Simulation summary

BaAsF5 [P-1]; r²SCAN; pressure derivative of the band gap 16.9 meV/GPa; theoretical volumetric deformation potential of the energy gap -0.54 eV; theoretical V(∂Eg^dir/∂V) 0.08 eV; inverse volume compressibility 32.0 GPa
gadolinium oxide Gd2O3 [R-3c]; r²SCAN; pressure derivative of the band gap -3.2 meV/GPa; theoretical volumetric deformation potential of the energy gap 0.41 eV; theoretical V(∂Eg^dir/∂V) 0.08 eV; d ln M/d ln V 0.02; inverse volume compressibility 131 GPa [observed: Gd2O3 (Ia-3): bulk modulus 125 GPa (powder, equation of state)]
Rb2In2B2P4O16(OH)2 [P-1]; r²SCAN; pressure derivative of the band gap 81.4 meV/GPa; theoretical volumetric deformation potential of the energy gap -4.90 eV; theoretical V(∂Eg^dir/∂V) -4.77 eV; inverse volume compressibility 60.1 GPa
NdZnSbO [P4/nmm]; r²SCAN (remark: 4f levels left out); pressure derivative of the band gap 0.2 meV/GPa; theoretical volumetric deformation potential of the energy gap -0.01 eV; theoretical V(∂Eg^dir/∂V) 0.09 eV; inverse volume compressibility 67.9 GPa
KIn3Cr2O8(OH)6 [R-3m]; r²SCAN; pressure derivative of the band gap -34.3 meV/GPa; theoretical volumetric deformation potential of the energy gap 1.38 eV; theoretical V(∂Eg^dir/∂V) 1.38 eV; inverse volume compressibility 40.1 GPa
ZrGeTe3Se [Cmc21]; r2SCAN+rVV10; pressure derivative of the band gap -67.3 meV/GPa; theoretical volumetric deformation potential of the energy gap 1.59 eV; inverse volume compressibility 23.7 GPa
samarium technetium oxide Sm2Tc2O7 [Fd-3m]; r²SCAN (remark: 4f levels left out; 4f moments left out); pressure derivative of the band gap -6.8 meV/GPa; theoretical volumetric deformation potential of the energy gap 1.38 eV; theoretical V(∂Eg^dir/∂V) 1.73 eV; d ln M/d ln V 0.23; inverse volume compressibility 202 GPa
pseudobrookite MgTi2O5; r²SCAN; pressure derivative of the band gap 8.5 meV/GPa; theoretical volumetric deformation potential of the energy gap -1.49 eV; theoretical V(∂Eg^dir/∂V) -1.64 eV; inverse volume compressibility 176 GPa [observed: bulk modulus 165 GPa (karrooite (pseudobrookite type), ordered cations, K' fixed at 4, high-pressure X-ray diffraction)]
C9H12ClN [P-1]; r2SCAN+rVV10; pressure derivative of the band gap 17.2 meV/GPa; theoretical volumetric deformation potential of the energy gap -0.21 eV; theoretical V(∂Eg^dir/∂V) -0.41 eV; inverse volume compressibility 12.2 GPa
potassium silver calcium chloride K2AgCaCl5 [Cmc21]; r2SCAN+rVV10; pressure derivative of the band gap 27.0 meV/GPa; theoretical volumetric deformation potential of the energy gap -0.66 eV; theoretical V(∂Eg^dir/∂V) -0.66 eV; inverse volume compressibility 24.5 GPa
barium titanium vanadium oxide Ba2TiVO6 [I4/mmm]; r2SCAN+U; pressure derivative of the band gap -26.0 meV/GPa; theoretical volumetric deformation potential of the energy gap 4.27 eV; theoretical V(∂Eg^dir/∂V) 4.27 eV; d ln M/d ln V 0.81; inverse volume compressibility 164 GPa
cubic spinel Zn2GeO4 [Fd-3m]; r²SCAN; pressure derivative of the band gap 32.1 meV/GPa; theoretical volumetric deformation potential of the energy gap -6.25 eV; theoretical V(∂Eg^dir/∂V) -6.25 eV; inverse volume compressibility 195 GPa [observed: Zn2GeO4 (R-3): bulk modulus 117.8 GPa (powder, 295 K, synchrotron X-ray diffraction in a diamond anvil cell)]